CoPtNi2Si4 (space group P21/m) by SevenNet-0 (machine-learned potential) => formation energy per atom -0.56 eV per atom
Ta2Sn2Se7S, sheet by DFT-PBEsol => formation energy per atom -0.55 eV per atom
In$_{3}$PAsSb (space group No. 8) by DFT-PBEsol => formation energy per atom -0.13 eV per atom
GeCrTe$_{3}$, two-dimensional (2D) nanosheet by PET-OMat-S (machine-learned potential) => formation energy per atom -0.18 eV per atom
PbSbAsO$_{6}$ (space group No. 163) by DFT-PBEsol => formation energy per atom -1.39 eV per atom
Sn$_{2}$SiGeO$_{8}$ (space group No. 71) by MS2 (remark: doubtful: it includes the strain energy of another functional's geometry) => formation energy per atom -1.89 eV per atom
FePdSn$_{2}$Pb$_{2}$ (space group No. 5) by DFT-PBEsol => formation energy per atom -0.05 eV per atom
Co$_{3}$Cu$_{3}$Al$_{2}$ (space group No. 166) by SevenNet-l3i5 (machine-learned potential) => formation energy per atom -0.14 eV per atom
tetragonal InTe by MACE-MPA-0 (machine-learned potential) => formation energy per atom -0.32 eV per atom; vs experiment: formation enthalpy = -71.2 kJ/mol (298.15 K, direct synthesis in a calorimetric bomb)
Sc$_{4}$Al$_{3}$Ru (space group No. 229) by DFT-PBEsol => formation energy per atom -0.50 eV per atom
AuCu$_{2}$Sn$_{3}$ (space group No. 12) by SevenNet-l3i5 (machine-learned potential) => formation energy per atom -0.07 eV per atom
TiSnSi$_{8}$C$_{10}$ (space group No. 160) by DFT-PBE => formation energy per atom -0.04 eV per atom
GeSe$_{2}$ (space group No. 43) by DFT-PBE (remark: doubtful: it includes the strain energy of another functional's geometry) => formation energy per atom -0.22 eV per atom; vs experiment: GeSe2 (phase not stated): formation enthalpy = -93.2 kJ/mol (single crystal, 298.15 K, mean of two discrepant calorimetric methods, uncertainty 12 kJ/mol, fluorine combustion)
KNa3Ba2Sn2O8 (space group P1) by DFT-PBEsol => formation energy per atom -1.86 eV per atom
W$_{3}$SeS$_{5}$, two-dimensional (2D) nanosheet by SevenNet-0 (machine-learned potential) => formation energy per atom -0.85 eV per atom
SiGe$_{2}$N$_{4}$ (space group No. 11) by DFT (LDA) (remark: doubtful: it includes the strain energy of another functional's geometry) => formation energy per atom -0.68 eV per atom